First-principles data

| crystal | space group | experiment | functional | remark | result |
|---|---|---|---|---|---|
| MnSnNi10 | C2/m | - | DFT (r2SCAN) | - | DOS near EF (about ±0.4 eV) 0.858 states/eV per atom; spin polarization P close to the Fermi level -52.64 %; maximum local spin moment 3.723 μB |
| ZnSe (zinc selenide) | R3m | ZnSe (zincblende, F-43m): highest zone-centre phonon 207 cm⁻¹ (Raman scattering) | hybrid DFT (HSE06) | without LO-TO splitting | highest phonon wavenumber at q = 0 (without LO–TO splitting) 236 cm-1 |